{"formula": "SnHfGe4Si2O16", "sg": "C2/m", "xc": "DFT (PBEsol)", "V/N [Å3/atom]": 9.7}
{"formula": "ordered ZnSe0.8Te0.2", "sg": "I-4m2", "xc": "BLYP+D3(BJ)", "V/N [Å3/atom]": 24.2}
{"formula": "gallium oxide", "sg": "Pbcn", "xc": "DFT (PBE)", "V/N [Å3/atom]": 9.8, "expt.": "Ga2O3 (C2/m): volume = 10.44 Å³/atom (273 K, diffraction)"}
{"formula": "Al2CuNi", "sg": "P4/mmm", "xc": "DFT (PBE)", "V/N [Å3/atom]": 12.7}
{"formula": "ordered HfTa0.5Nb0.5Re", "sg": "C2/m", "xc": "DFT (PBEsol)", "V/N [Å3/atom]": 18.0}
{"formula": "ordered PbSi0.5Ge0.5Sn", "sg": "P3m1", "xc": "PET-OMat-S (machine-learned potential)", "V/N [Å3/atom]": 33.7}
{"formula": "AlIn4N2Sb3", "sg": "R3m", "xc": "DFT (PBE)", "V/N [Å3/atom]": 26.3}
{"formula": "ordered Ge0.5Si0.5O2", "sg": "C2", "xc": "DFT (PBE)", "V/N [Å3/atom]": 16.3}
{"formula": "ZrTa6", "sg": "R-3", "xc": "DFT (PBEsol)", "V/N [Å3/atom]": 18.2}
{"formula": "CrGeTe2", "sg": "Pnnm", "xc": "PET-OMat-S (machine-learned potential)", "V/N [Å3/atom]": 25.9}
{"formula": "TiTaNbC3", "sg": "Imm2", "xc": "MACE-MPA-0 (machine-learned potential)", "V/N [Å3/atom]": 10.9}
{"formula": "GeSi2O6", "sg": "C2", "xc": "MACE-MPA-0 (machine-learned potential)", "V/N [Å3/atom]": 13.6}
{"formula": "tin dioxide", "sg": "P3121", "xc": "DFT (PBEsol)", "V/N [Å3/atom]": 16.6, "expt.": "SnO2 (P42/mnm): volume = 11.92 Å³/atom (diffraction)"}
{"formula": "Cu5Ni", "sg": "P4/mmm", "xc": "EAM (force field)", "V/N [Å3/atom]": 11.7}
{"formula": "ordered SbCl1.5I1.5", "sg": "P31m", "xc": "DFT-LDA", "V/N [Å3/atom]": 32.8}
{"formula": "spinel hafnium(IV) nitride", "xc": "DFT (r2SCAN)", "V/N [Å3/atom]": 13.1, "expt.": "Hf3N4 (I-43d): volume = 10.75 Å³/atom (diffraction)"}